Calculated properties

ZrMoNi2Si4 in P4mm; PBEsol+SOC; density of electronic states g(E) within roughly 0.2 eV on either side of the Fermi level 0.726 states/eV per atom
AlIn<sub>4</sub>P<sub>4</sub>Sb in #44; GAM; formation energy from the elements 0.01 eV atom⁻¹
MnBa<sub>3</sub>O<sub>4</sub> in #167; PET-OMat-S (machine-learned potential); G<sub>VRH</sub> 28.61 GPa; Hill-averaged Young's modulus 74.94 GPa; elastic modulus C<sub>11</sub> 113.3 GPa; elastic modulus C<sub>12</sub> 52.48 GPa; elastic modulus C<sub>13</sub> 44.82 GPa; elastic modulus C<sub>33</sub> 86.75 GPa
Hf2TiSe6 in C2/m; HSE06+D3; atomic volume 24.5 Å³/atom
Ru<sub>5</sub>Co in #38; r2SCAN (remark: doubtful); atomic volume 13.1 Å³/atom
IrGa in P63/mmc; r²SCAN+rVV10; atomic volume 15.7 Å³/atom [measured: IrGa (Pm-3m): volume = 13.55 Å³/atom (diffraction)]
RhLiSe<sub>2</sub> in #164, at 8 GPa; WC; atomic volume 15.8 Å³/atom
Ir7In in Fm-3m; PET-OMAD-S (machine-learned potential); polycrystalline P-wave velocity 5.110 km s⁻¹; speed of sound (shear waves, polycrystal) 3.010 km s⁻¹; Debye temperature from elastic constants 406.4 K
Ge<sub>3</sub>Si<sub>2</sub>C in #156, at 6 GPa; PBEsol; calculated band-gap energy 0.00 eV
Al<sub>2</sub>GaIn<sub>3</sub>Sb<sub>6</sub> in #25; PET-MAD-S 1.6 (machine-learned potential); lowest zone-center optical phonon frequency (negative if imaginary) 35.55 1/cm
PtYPO in #129; r2SCAN; atomic volume 16.2 Å³/atom
Fe<sub>3</sub>As<sub>2</sub>O<sub>8</sub> in #2, +1% biaxial strain in the (001) plane; HISS; max. atomic spin moment m<sub>s</sub> 3.564 Bohr magnetons